Calculated properties

niobium selenide (Nb₅Se₄) in I4/m, no. 87, +0.75% shear strain between [001] and [100] | DFT-HSE06 | calculated band-gap energy: 0.00 eV [observed: unstrained Nb5Se4 (I4/m): band gap = 0 eV (a metal, no gap)]
α-Ga₂O₃, +4.5% shear strain between [11-20] and [1-100] | DFT-HSE06 | strong-absorption onset (α = 10 μm⁻¹): 5.623 eV | reflectance R at λ = 589 nm: 9.749 % | 589 nm refractive index: 1.908 | absorption index k at 589 nm: 0.000 | 193 nm refractive index: 2.168 | absorption index k at 193 nm: 0.246 [observed: Ga2O3 (R-3c): refractive index = 2.01 (film, 269 nm, at 633 nm, spectroscopic ellipsometry)]
scandium germanide (ScGe₃) in P6₃/mmc, no. 194 | DFT-PBEsol (remark: doubtful) | DOS near EF (about ±0.2 eV): 0.531 states/eV per atom
Mg4Zn2S3Te3 in P3m1 | PET-OMat-S+D3(BJ) (machine-learned potential) | lowest optical phonon frequency at Γ (imaginary shown as negative): 19.37 cm^-1
simple cubic BiBaO₃ | HSE12s | DOS near EF (about ±0.2 eV): 0.119 states/eV per atom
barium ruthenium lead sulfide (Ba₂RuPbS₆) in P4/mmm, no. 123, at 3 GPa | mBEEF | DOS near EF (about ±0.2 eV): 0.365 states/eV per atom | maximum local spin moment: 1.983 Bohr magnetons
intermetallic Pt₈Cu in I4/mmm, no. 139 | PET-OMat-S (machine-learned potential) | C44: 78.98 GPa | ν (Hill average): 0.385 | longitudinal sound velocity vl (polycrystalline): 3.934 km/s | aggregate shear-wave velocity VS: 1.702 km/s | Debye temperature from elastic wave velocities: 230.9 K
intermetallic Ta₄Co₇Ag in R3̄m, no. 166 | DFT-HSE06 | net magnetic moment μ: 1.36 μB per atom
intermetallic Ir₃Pd₅ in C2/c, no. 15 | DFT-PBEsol | enthalpy of formation: 0.15 eV/atom
BiCaSbB₂O₇ in R3, no. 146 | SCAN (remark: doubtful: it includes the strain energy of another functional's geometry) | enthalpy of formation: -2.22 eV/atom
intermetallic Pd₅Al in P4/mmm, no. 123 | DFT-PBEsol | enthalpy of formation: -0.39 eV/atom
magnesium silver aluminum selenide (MgAgAlSe₃) in Cm, no. 8, -3% uniaxial strain along [010], other dimensions held | DFT-PBEsol | reciprocal of the direction-averaged inverse hole effective mass: 0.834 m0 | total energy per atom referenced to zero strain: 5.913 meV/atom | uniaxial stress (+ tensile, − compressive): -2.492 GPa